Computed values

Na3Pb2 (space group C2/m) | PET-OMat-S (machine-learned potential) | formation energy per atom: -0.14 eV atom⁻¹
GaAlNP (space group P3m1), (11-20) surface, 7.0 Å thick film | optB86b-vdW | conduction band minimum below the vacuum level: 4.20 eV
MgIn2TiN4 (space group P-6m2), (11-20) surface, 5.3 Å thick film | PBEsol | E_surf: 1.51 J/m2
AlPO4 (space group I-4) | PBEsol | volume: 15.8 A^3/atom [expt.: AlPO4 (P3121): volume 12.86 Å³/atom (diffraction)]
TiTaNb2C2 (space group P3m1), V substituting for Ta, 1 in 4 | PBE | N(E) within ~0.4 eV of EF: 0.613 states/eV per atom
Hf5TiC6 (space group C2/m), (100) surface, 14.5 Å thick film | PBEsol | E_surf: 3.84 J/m2
Ga3SeS2 (space group C2/m), sheet, 1 layer | PBEsol+D3 | conduction band minimum below the vacuum level: 3.90 eV
GeSi2O6 (space group C2), Ga-for-Ge substitution, sublattice concentration 1/4 | PBEsol+D3(BJ) | net spin magnetic moment per cell: 1 Bohr magnetons | max. atomic spin moment ms: 0.092 Bohr magnetons
Be6P2BiAs (space group Fmm2) | PBEsol | formation energy per atom: 0.01 eV atom⁻¹
t-ZrO2, Sc-for-Zr substitution, sublattice concentration 1/8 | PBE (remark: doubtful) | net spin magnetic moment per cell: 0.310 Bohr magnetons | max. atomic spin moment ms: 0.024 Bohr magnetons
GaAl2PSbAs (space group P1) | MACE-MPA-0+D3(BJ) (machine-learned potential) | volume: 23.5 A^3/atom
ordered InSe0.5S0.5 (space group R3m), sheet, 2-layer slab | HSE06@PBE (remark: doubtful) | conduction band minimum below the vacuum level: 4.66 eV